Computed values

compound; symmetry; case; theory; remark; V/N [Å³ per atom]; lab value
cubic tellurium; Pm-3m; P = 4.5 GPa; MS-PBEl; -; 29.6; Te (P3121) at ambient pressure: volume 34.00 Å³/atom (diffraction)
rhombohedral SrLa2PbO6; R-3; -; WC; -; 16.9; -
rhombohedral ordered ZnSn0.5Si0.5O3; R3; -; DFT-PBEsol; -; 9.8; -
HfNb2AlC4; Pmmm; -; DFT (r2SCAN); -; 11.2; -
cubic Sc6Zn2CO; Fm-3m; -; MS0; -; 17.6; -
κ-Co3AlC; Pm-3m; -; MACE-MPA-0 (machine-learned potential); -; 10.3; -
orthorhombic ordered Ge0.25Si0.75; Pmma; [100] axis strained uniaxially by -1%; GFN1-xTB (tight binding); -; 22.4; -
monoclinic ordered NbAs0.5P0.5; Pc; -; DFT (r2SCAN); -; 16.8; -
orthorhombic lanthanum yttriate; -; -; DFT-PBEsol; -; 15.0; -
monoclinic aluminum orthoniobate; P2/c; -; DFT-PBEsol; -; 10.0; -
tetragonal InSn; P4/mmm; [100] axis strained uniaxially by +1%; DFT-PBEsol; doubtful: the k-mesh, or the interpolation on it, may be too coarse; 26.2; -
rhombohedral RbLaO2; R-3m; -; PET-OMAD-S (machine-learned potential); -; 19.2; volume 19.82 Å³/atom (diffraction)
cubic beryllium telluride; F-43m; -; DFT (r2SCAN); -; 22.7; -
Ti2MoNi; Fm-3m; -; DFT (r2SCAN); -; 14.4; -
tetragonal ZrSnO4; I41md; -; DFT-PBEsol; -; 12.5; -
orthorhombic ordered HgSe0.25S0.75; Amm2; -; hybrid DFT (HSE06); -; 28.2; -